First-principles data

MPB, on r²SCAN with the gap of HSE06 run on ZnIn2SnO6 in R3, No. 146 finished: minimum center-to-center spacing of two waveguides at a wavelength of 633 nm = 1095 nm
r²SCAN+DMFT at 600 K with no U on the anions, paramagnetic, from the conductivity under 0.5 eV run on Sr4Ti4O11 in P4/mmm, No. 123, double counting: following, bands: r2scan, kelvin: 600, wavelength: 633 finished: ħω_p (DMFT, σ(ω) integrated from 0 to 0.5 eV) = 2.38 eV
DFT-HSE06 run on ScAlTeO6 in P42nm, No. 102 finished: calculated minimum direct band gap = 4.28 eV, bandgap calculated with spin–orbit coupling (SOC) = 4.29 eV
DFT-r2SCAN run on Na2CaCrRe2B6P12(001) in Cm, No. 8, no spin (remark: may be polar) finished: surface energy = 1.8 J/m²
DFT-HSE06 run on Lu2O3 in R-3c finished: calculated minimum direct band gap = 5.90 eV, bandgap calculated with spin–orbit coupling (SOC) = 5.86 eV [observed: Lu2O3 (Ia-3): band gap = 5.5 eV (optical edge); Lu2O3 (cubic, Ia-3): band gap = 5.8 eV]
r²SCAN+rVV10 run on Ba3Nb4O12 in Im-3m finished: bulk modulus B = 197 GPa
DFT-HSE06 run on CsInReO4Br3 in P1, No. 1 finished: calculated minimum direct band gap = 4.56 eV, bandgap calculated with spin–orbit coupling (SOC) = 4.44 eV, ρ = 3.70 g cm⁻³, decomposition energy (negative if stable) = -7 meV per atom
DFT-r2SCAN run on Pb3MgS4 in I-43m, No. 217 finished: net magnetization = 0.0 μ_B/atom
r²SCAN+U run on CdNiO2 in R-3m, No. 166 finished: largest local moment = 1.70 Bohr magnetons, magnetization = 0.00 T, energy of the lowest non-ferromagnetic order relative to the ferromagnetic state = -5 meV per magnetic atom
DFT-r2SCAN run on Gd3PS3 in Pm-3m, No. 221, temperature: 300 finished: four-phonon scattering rate of heat-carrying phonons normalized to their total rate at 300 K (Boltzmann equation, r2SCAN functional) = 8.4 %, thermal-conductivity-weighted median phonon mean free path at 300 K from r2SCAN BTE calculations = 70.2 nm
DFT-PBEsol run on Mg3Ir4Al in Im-3m finished: ρ = 12.70 g cm⁻³, decomposition energy (negative if stable) = 83 meV per atom, total DOS at the Fermi energy = 0.61 per eV per atom
r²SCANh run on Lu2W3O12 in C2/c, No. 15 finished: low-frequency dielectric constant = 11
DFT-r2SCAN run on Mg15Al2N2 in P3m1, No. 156, wavelength: 800, thickness: 10 finished: CIE 1976 colour parameter b* = 1, CIELAB chroma = 1, solar-weighted absorptance of a planar surface = 12 %, visible light transmittance of a film 10 nm thick = 28 %, width of the spectral range with hyperbolic behavior = 0.00 eV, reflectance difference between polarizations at 800 nm = 1 points
Boltzmann equation in r²SCAN run on orthorhombic ZnSiN2 in Pna21 finished: fraction of the phonon thermal conductivity carried by interband tunneling at 300 K (r2SCAN BTE) = 0.40 %, r2SCAN Boltzmann-transport lattice thermal conductivity anisotropy (highest/lowest direction) at 300 K = 1.19, lattice contribution to the thermal conductivity along the least conducting axis at 300 K, calculated by solving the BTE with the r²SCAN functional = 50.67 W m⁻¹ K⁻¹, mean ratio of phonon line width to phonon frequency at 300 K (DFT-BTE, r2SCAN) = 0.75 %, orientationally averaged κ_lat at 300 K from r2SCAN = 54.4 W m⁻¹ K⁻¹
r²SCAN+rVV10 run on ScSnSe3(0001) in P-31m, No. 162 finished: surface energy = 0.1 J/m²
DFT-r2SCAN run on HoScPd in Pnma, No. 62 finished: volume = 22 Å3/atom